crystal & space group & system & method & remark & result & expt. \\
\hline
Ba2GaTaO6 & Fm-3m & on the lattice of Ba2InTaO6 & LC-ωPBE & - & calculated band gap 10.50 eV & - \\
ZnGePAs & Cc, No. 9 & - & PET-OMAD-S+D3(BJ) (machine-learned potential) & - & θ$_{D}$^el 354.5 K & - \\
HfPtSi (hafnium platinum silicide) & F$\bar{4}$3m, No. 216 & under 2.5 GPa pressure & PBEsol & - & volume 18.1 Å³ per atom & HfPtSi (Pnma) at ambient pressure: volume = 15.91 Å³/atom (diffraction) \\
ZnAl$_{2}$SnN$_{4}$ (zinc aluminum tin nitride) & I$\bar{4}$2m, No. 121 & - & PBEsol & - & effective mass of electrons 0.19 m₀ & - \\
Zr$_{3}$ZnC (zirconium zinc carbide) & Pm$\bar{3}$m, No. 221 & - & HSE06 & without LO-TO splitting & highest phonon wavenumber at q = 0 (without LO–TO splitting) 629 1/cm & - \\
Cs$_{2}$PbBr$_{4}$ (cesium lead bromide) & C2/m, No. 12 & (010) in-plane biaxial strain of -1% & r2SCAN & - & volume 40.0 Å³ per atom & - \\
intermetallic IrNi$_{5}$ & Cmmm, No. 65 & (010)-plane biaxial strain: -2.25%, cell clamped out of plane & SevenNet-l3i5 (machine-learned potential) & - & lowest q = 0 optical phonon frequency ν$_{opt}$ (minus sign if imaginary) 140.6 1/cm & - \\
ordered Rb$_{0.5}$K$_{0.5}$Br & R$\bar{3}$m, No. 166 & - & r2SCAN0+SOC & - & volume 38.5 Å³ per atom & - \\
Sr2AuBi & Fm-3m & on the lattice of Sr2AuSb & HSE06 & - & calculated band gap 0.62 eV & - \\
intermetallic Cu$_{2}$Al & Fm$\bar{3}$m, No. 225 & - & PBEsol & - & density of states N(E) averaged over approximately E$_{F}$ ± 0.2 eV 0.387 states/eV per atom; Fermi velocity averaged over the Fermi surface 11.10 10⁵ m/s; isotropically averaged Drude plasma energy 9.429 eV; orientationally averaged ρλ figure of merit 6.367 10⁻¹⁶ Ω m² & - \\
Cd$_{4}$Hg$_{2}$S$_{4}$TeSe & P1, No. 1 & - & HSE06 & - & mean Se–neighbor distance (4 nearest neighbors) 2.669 Å & - \\
GeHf$_{2}$SiSb$_{2}$ & P$\bar{4}$m2, No. 115 & - & PET-OMat-S (machine-learned potential) & - & formation energy from the elements -0.45 eV/atom & - \\